Calculated properties

crystal	symmetry	case	expt.	theory	remark	ionization energy [eV]
ordered Hf₀.₅Ti₀.₅O₂	C2/m, No. 12	(1 0 0) slab, 6.0 Å film	-	DFT-PBEsol	-	7.7
stishovite (SiO2)	P42/mnm	(110) surface, 8.9 Å film	SiO2 (amorphous): ionisation energy = 9.4 eV	WC	-	7.7
wurtzite HgSe	P63mc	(10-10) surface, 15.1 Å film	HgSe (F-43m): ionisation energy = 5.8 eV (photoelectric threshold)	DFT-PBEsol	-	5.2
SSe₅Sn₃	R3, No. 146	freestanding sheet, 2 layers	-	DFT (r2SCAN)	doubtful	6.3
3R-CuO₂Rh	-	(112̄0) slab, 7.7 Å film	-	DFT (r2SCAN)	-	4.7
orthorhombic SbZn	-	(0 1 0) slab, 3.9 Å film	-	HSE06@PBE	-	4.9
AlAs₃Ga₂	Imm2, No. 44	(0 1 0) slab, 12.1 Å film	-	DFT-PBEsol	-	5.1
C₆LiNa₅	Imm2, No. 44	(0 1 0) slab, 6.1 Å film	-	DFT (r2SCAN)	-	4.9
CCl₂N₂Sr₂	C2/m, No. 12	(1 0 0) slab, 4.8 Å film	-	revPBE	-	5.1
MgZnSSe	P3m1	(11-20) surface, 8.1 Å film	-	DFT (LDA)	-	6.2
I₃PbTl	Cmcm, No. 63	(1 1 0) slab, 13.1 Å film	-	DFT-PBEsol	-	5.9
Na₂O₄S-V	-	(0 1 0) slab, 4.9 Å film	-	DFT-PBEsol	-	6.4
HfPtS₄	P2/m, No. 10	freestanding sheet, 1 layer	-	PBE0@PBE	-	6.8
ordered Sr₀.₅Ca₀.₅F₂	R3̄m, No. 166	(112̄0) slab, 7.9 Å film	-	PW91	-	6.7
chalcopyrite CuInSe2	I-42d	(110) surface, 8.3 Å film	CuInSe2 (I-42d): ionisation energy = 5.65 eV (single crystal, (011) face, photoelectron spectroscopy)	PBE+D3	-	4.8
Al₂N₃Y	P2₁/m, No. 11	(1 0 0) slab, 11.1 Å film	-	HSE06@PBE	-	3.6
BeZn3S3Se	P3m1	(11-20) surface, 7.5 Å film	-	DFT-PBEsol	-	6.0
Hf₂S₆Sn	-	freestanding sheet	-	WC	-	6.6
ordered Ga₀.₅Al₀.₅As₀.₅Sb₀.₅	P3m1, No. 156	(112̄0) slab, 8.4 Å film	-	hybrid DFT (HSE06)	-	5.4
rh-In₂O₃	-	(0001) slab, 9.7 Å film	In2O3 (Ia-3): ionisation energy = 8.15 eV	HSE06@PBE	-	7.7
CdHgSe₃Zn	P3m1, No. 156	(112̄0) slab, 8.4 Å film	-	hybrid DFT (HSE06)	-	6.1
rutile-type Br₂Ca	-	(0 0 1) slab, 8.8 Å film	-	DFT-PBE	-	6.7
4H-CdI₂	P6₃mc, No. 186	freestanding sheet, 1 layer	-	HSE06@PBE	-	6.9
antifluorite Na2S	Fm-3m	(111) surface, 3.8 Å film	-	PBE+D3	-	3.7